NiIr3 (Pm-3m); MACE-MPA-0 (machine-learned potential) (remark: without LO-TO splitting); top zone-centre optical mode: 189 cm-1
InNbCu4 (F-43m); DFT-r2SCAN (remark: without LO-TO splitting); top zone-centre optical mode: 319 cm-1
MgHfGa2 (P4/mmm); SOGGA (remark: without LO-TO splitting); top zone-centre optical mode: 307 cm-1
trigonal SnSiSSe$_3$ (P3m1, trigonal), at the lattice parameters of SnGeSSe$_3$; r²SCAN+D3(BJ) (remark: without LO-TO splitting); top zone-centre optical mode: 432 cm-1
monoclinic ScAlN$_2$ (C2/m, monoclinic); DFT-PBEsol (remark: without LO-TO splitting); top zone-centre optical mode: 700 cm-1
CsCl-type CoSi (Pm-3m); DFT (LDA) (remark: without LO-TO splitting); top zone-centre optical mode: 283 cm-1; vs observed: CoSi (P213): highest zone-centre phonon 420 cm⁻¹ (single crystal, infrared reflectivity)
rhombohedral Be$_3$Cd$_2$Zn$_2$Se$_7$ (R3m, rhombohedral); DFT-r2SCAN (remark: without LO-TO splitting); top zone-centre optical mode: 552 cm-1
tetragonal MgZr$_2$Rh (P4mm, tetragonal); DFT-r2SCAN (remark: without LO-TO splitting); top zone-centre optical mode: 284 cm-1